{"formula": "AlGaAs2", "sg": "#115", "case": "(001) plane strained biaxially by +1.6%, remaining dimensions unchanged", "xc": "DFT-PBEsol", "frequency of the lowest Γ-point optical mode (negative values denote imaginary frequencies) [cm-1]": 58.56}
{"formula": "Ca3NiReSe7", "sg": "#107", "case": "external pressure of 1.5 GPa", "xc": "DFT-PBEsol", "DOS within ~0.4 eV of E_F [states/eV per atom]": 0.546}
{"formula": "AlAg", "sg": "#166", "case": "in the AlCu lattice", "xc": "EAM (force field)", "remark": "doubtful: it relaxed to a cell whose proportions differ from the given one's by over 8%", "frequency of the lowest Γ-point optical mode (negative values denote imaginary frequencies) [cm-1]": 145.5}
{"formula": "Ga2SeS", "case": "2D sheet", "xc": "AM05", "frequency of the lowest Γ-point optical mode (negative values denote imaginary frequencies) [cm-1]": 58.97}
{"formula": "Nb5S4", "sg": "#87", "xc": "GFN1-xTB (tight binding)", "bulk modulus B_0 [GPa]": 63}
{"formula": "FeSi-type RuSi", "sg": "P213", "case": "-0.75% biaxial strain in the (001) plane", "xc": "hybrid DFT (HSE06)", "remark": "doubtful: the step to a band edge, which was taken from another method's bands, may not hold here", "calculated band gap [eV]": 0.68, "observed": "unstrained RuSi (P213): band gap 0.31 eV (activated resistivity)"}
{"formula": "Ni6BSi2", "sg": "P-62m", "xc": "DFT-PBE", "calculated band gap [eV]": 0.00}
{"formula": "PbSi5C5Sn", "sg": "P3m1", "case": "at 1 GPa", "xc": "rev-vdW-DF2", "remark": "doubtful", "DOS within ~0.4 eV of E_F [states/eV per atom]": 0.132}
{"formula": "In2Al3As5", "sg": "R3m", "xc": "GW (G₀W₀@PBE)", "calculated minimum vertical band gap [eV]": 1.548}
{"formula": "YAlO3", "sg": "R32", "case": "+1.2% uniaxial strain along [1-100]", "xc": "DFT-PBEsol", "frequency of the lowest Γ-point optical mode (negative values denote imaginary frequencies) [cm-1]": 122.7}
{"formula": "V3O2F4", "sg": "#31", "case": "in the Mn3O2F4 lattice", "xc": "DFT-PBE", "maximum local spin moment [Bohr magnetons]": 2.227}
{"formula": "RuTaO4", "sg": "Cmmm", "xc": "HSE03", "calculated band gap [eV]": 0.00}